Simulation summary

## spinel Rh2MnO4, +2.4% (001) biaxial strain
PW91 results
magnetic moment: 0.00 μB per atom

## monoclinic NbZr2Ta3N3 [Cm]
r2SCAN results
minimum first-shell distance around Nb: 2.201 Å
longest Nb–neighbour distance in the first coordination sphere: 2.211 Å

## cubic ScNaCs2F6 [Fm-3m]
HSE06 results
theoretical bandgap: 9.53 eV

## orthorhombic ordered Sn0.25Si0.75O2 [Cmmm], atomic ordering with Cmm2 symmetry
HSE06 results
remark: doubtful: it includes the strain energy of another functional's geometry
total energy with respect to the Cmmm-ordered phase: 0.009 meV atom⁻¹

## In2Ga3PSb4 [R3m]
r2SCAN results
remark: doubtful: the k-mesh, or the interpolation on it, may be too coarse
electronic DOS in a window of about ±0.2 eV centered on the Fermi energy: 0.064 states/eV per atom

## InCl [I4/mmm]
LDA results
remark: doubtful: the cell is unstable against strain in DFT
single-crystal elastic constant C11: 26.26 GPa
single-crystal elastic constant C12: 23.81 GPa
single-crystal elastic constant C13: 12.78 GPa
single-crystal elastic constant C33: 18.48 GPa
single-crystal elastic constant C44: -7.10 GPa

## monoclinic In2CuAg5 [Pm]
PBEsol results
⟨d_NN⟩ (In site, 12-fold coordination): 2.896 Å

## hexagonal RuZrSi [P-62m], +3% (11-20) biaxial strain
PET-MAD-S 1.6 (machine-learned potential) results
average volume per atom: 16.5 A^3/atom
experiment: unstrained RuZrSi (P-62m): volume = 15.78 Å³/atom (diffraction)

## rhombohedral MgGaScO4 [R3m]
SevenNet-l3i5+D3(BJ) (machine-learned potential) results
compression modulus: 156 GPa

## Sn3GeSi2N8 [Pm], -0.75% biaxial strain in the (001) plane
PET-OMAD-S (machine-learned potential) results
average volume per atom: 13.5 A^3/atom

## BiFe2AlO6 [R3]
MACE-MPA-0 (machine-learned potential) results
minimum optical phonon frequency ω_min at the Γ point (imaginary modes negative): 105.1 cm^-1

## rhombohedral Pb2Au3Ag3 [R3m]
PBEsol results
electronic DOS in a window of about ±0.2 eV centered on the Fermi energy: 0.272 states/eV per atom

## hexagonal NbSiC2 [P63mc], P = 10 GPa
PET-OMAD-S (machine-learned potential) results
average volume per atom: 11.7 A^3/atom

## tetragonal Ga6Sb5Bi [P-4m2]
PBE results
average volume per atom: 30.6 A^3/atom

## 4H-ZnS
PBE results
ΔE (vs. P3m1 phase): 0.66 meV atom⁻¹

## rhombohedral WTiK2O6 [R3m]
HSE06 results
theoretical bandgap: 3.37 eV